DFT results

GaHf₆N₃ (space group P2₁/m, no. 11), (2 0 1̄) face | DFT-LDA | surface energy per unit area: 1.80 J m⁻²
GaAlN2 (space group Pna21) | HSE06 hybrid DFT | heat of formation: -1.03 eV per atom
Cu₂WO₄ (space group P1̄, no. 2) | HSE06 hybrid DFT | calculated energy gap: 2.64 eV; vs expt.: Cu2WO4 (P1): band gap = 1.97 eV (powder, diffuse reflectance)
LiAg₅Cd₄ (space group P1̄, no. 2), (0 0 1) face | the study of adsorption in HSE06+D4 (starting from r2SCAN's structures) | energy of adsorption of CO from the D4-corrected HSE06 hybrid functional: -0.28 eV
CdPuO₄ (space group C2/m, no. 12) | r2SCAN meta-GGA | shear modulus: 33 GPa | Young's modulus E: 91 GPa
ZnNiGeO4 (space group Pnma) | HSE06 hybrid DFT | maximum on-site magnetic moment: 1.72 μB | spontaneous magnetization: 0.00 T | energetic preference for ferromagnetism over the lowest-lying alternative ordering: -13 meV per magnetic atom
Rb2CO3 (space group P21/c) | r2SCAN meta-GGA | atomic volume: 18.0 Å³ per atom; vs expt.: volume = 17.98 Å³/atom (diffraction)
ScCo₂GeC (space group Cmcm, no. 63), (0 1 0) face, spin-paired calculation | r2SCAN meta-GGA | surface energy per unit area: 2.16 J m⁻²
CsSnSbTe3 (space group P21/m), neutral Te vacancy, Te-rich | r2SCAN+rVV10 | formation energy E_f: 1.69 eV
K₂SrNb₆Cl₁₈ (space group R3̄, no. 148) | HSE06 hybrid DFT | heat of formation: -1.70 eV per atom
Cu₃Ga (space group P6₃/mmc, no. 194), (0001) face | r2SCAN meta-GGA | vacuum work function: 4.88 eV
hexagonal close-packed yttrium, (0001) face | r2SCAN meta-GGA | N₂ adsorption energy ΔE_ads in the molecular state from r2SCAN: -3.81 eV
TiS5 (space group Cmcm) | r2SCAN+D4 | heat of formation: -0.67 eV per atom
beta-silicon nitride (space group P6₃/m, no. 176) | HSE06 hybrid DFT | calculated direct band gap: 6.00 eV; vs expt.: Si3N4 (c (cubic), Fd-3m): band gap = 4.8 eV
CrI₂Cl (space group C2/m, no. 12) | r2SCAN+rVV10 | E_exf: 12.9 meV/Å²
Nb₃As (space group Pm3̄n, no. 223), (3 2 1) face | r2SCAN meta-GGA | surface energy per unit area: 2.01 J m⁻²
NdGaSi (space group I41md), (112) surface | r2SCAN meta-GGA (remark: on the Si side of (112), next to Nd and Si) | H₂ dissociation barrier relative to the adsorbed molecule at the r2SCAN level: 0.52 eV | kinetic barrier to dissociative adsorption of H₂ gas with the r2SCAN meta-GGA: 0.334 eV | energy of the H₂ dissociation transition state with the r2SCAN functional: 0.33 eV
Cd5TeS4 (space group I-4m2) | HSE06 with spin-orbit coupling where it matters, averaged at 300 K, over all directions | average hole effective mass (HSE06): 0.63 m_e
Rb₂LiTlCl₆ (space group Fm3̄m, no. 225) | r2SCAN+rVV10 | theoretical density: 3.74 g/cm³ | E_compound − E_competing phases: 4 meV atom⁻¹ | energy of cohesion: 3.12 eV per atom
Li₁₂BiFe₄O₃(HPO₄)₃(PO₄)₄(OH) (space group P1, no. 1) | r2SCAN+U | atomic volume: 10.1 Å³ per atom
Pr₂Zn₃Ge₆ (space group Cmcm, no. 63) | r2SCAN meta-GGA | shear modulus: 52 GPa | Young's modulus E: 129 GPa
MgInCrS₄ (space group Imma, no. 74) | HSE06 hybrid DFT | calculated direct band gap: 2.68 eV | calculated energy gap including spin-orbit interaction: 2.48 eV
Ba₂Pd (space group Pnma, no. 62), (0 0 1) face | r2SCAN meta-GGA | H adsorption energy (r2SCAN): -0.65 eV | O adsorption energy (r2SCAN): -2.66 eV | r2SCAN adsorption energy of H relative to that of O: 2.01 eV
RhAsO₄ (space group I4₁md, no. 109) | r2SCAN meta-GGA | calculated energy gap: 0.25 eV
hafnium diselenide (HfSe₂) (space group P3̄m1, no. 164), fluorine interstitial defect | r2SCAN+rVV10, against HSE06's band edges | position of the defect's donor level below E_CBM: 0.94 eV | acceptor level above the VBM: 0.21 eV | deepest defect energy level (above the VBM or below the CBM, whichever is closer): 0.21 eV
BCTSe (BaCu₂SnSe₄) (space group Ama2, no. 40) | r2SCAN+rVV10 | theoretical density: 5.56 g/cm³ | E_compound − E_competing phases: 4 meV atom⁻¹ | energy of cohesion: 3.97 eV per atom; vs expt.: density = 5.555 g/cm³ (orthorhombic, X-ray density)
theta-copper dialuminide, chlorine interstitial defect | r2SCAN meta-GGA | binding energy for single-Cl insertion: -0.95 eV | change in cell volume induced by one extra chlorine atom: 28.1 Å3 | net cell magnetic moment change ΔM for one added Cl atom: 0.00 μB
ScHf₆N₈ (space group Fm3̄m, no. 225) | r2SCAN meta-GGA | atomic volume: 12.0 Å³ per atom
MgTiPt₂ (space group Fm3̄m, no. 225), (2 2 1) face | r2SCAN meta-GGA | surface energy per unit area: 1.45 J m⁻²
PbInO₂ (space group R3̄m, no. 166) | r2SCAN meta-GGA | heat of formation: -1.39 eV per atom
Sc2ZnN (space group P63/mmc) | r2SCAN meta-GGA | atomic volume: 15.8 Å³ per atom
LaIr₂O₆ (space group P3̄1m, no. 162) | r2SCAN meta-GGA | shear modulus: 43 GPa | Young's modulus E: 119 GPa